crystal	space group	system	observed	method	remark	result
fergusonite yttrium orthotantalate	C2/c	Ir substitutional on Y, 1 out of 4	undoped YTaO4 (C2/c): band gap = 5.0 eV (transmittance)	DD-r2SCANH	-	theoretical widest gap near the Fermi level 4.086 eV; theoretical gap between filled and empty levels 4.086 eV
Au₈Cu₇Mo	I4/mmm	middle pair	-	r2SCAN+SOC	-	density of states within about 0.4 eV of the Fermi level 0.368 states/eV per atom
La6In2Au10Ag3Ga9	P2	far pair	-	HSE03	-	density of states within about 0.4 eV of the Fermi level 0.446 states/eV per atom
NbMoCo5Al	Amm2	-	-	DFT-LDA	-	density of states within about 0.4 eV of the Fermi level 0.889 states/eV per atom
Y6AuAg5	P2/m	La substituting for Y (14-fold site), 1 in 12	-	r2SCAN+SOC	doubtful: it includes the strain energy of another functional's geometry	substitution energy 0.28 eV
zinc monosulfide (ZnS)	P3m1	As substitutional on Zn (site 1 of 8), 1 out of 24	-	r²SCAN	-	lattice constant a 3.815 Å; lattice constant c 25.18 Å; mean distance from the doped site to its 4 nearest neighbours 2.577 Å; change in volume per atom 1.348 %
Cd₇SSe₂Te₄	Cm	neutral Te-site vacancy (site 1 of 4), 28 atoms per supercell	-	HSE	-	theoretical widest gap near the Fermi level 1.563 eV; theoretical gap between filled and empty levels 1.563 eV
BaPtBi₃	Pmn2₁	(010) slab, slab thickness = 19.6 Å	-	HSE	-	density of states within about 0.2 eV of the Fermi level 0.364 states/eV per atom
Ta₃AlC₂	P6₃/mmc	Ge substitutional on C, 1 out of 16	-	GGA-PBEsol	-	density of states within about 0.4 eV of the Fermi level 0.230 states/eV per atom
Hf₂V₂C₃	C2/m	(001) slab, slab thickness = 5.0 Å	-	HISS	-	theoretical band gap 0.00 eV
WPtAl	I-4m2	-	-	r2SCAN+rVV10	-	density of states within about 0.4 eV of the Fermi level 0.443 states/eV per atom
Ba₂PdAu₆Si	R3̄m	-	-	r2SCAN+D3(BJ)-ATM	-	density of states within about 0.4 eV of the Fermi level 0.366 states/eV per atom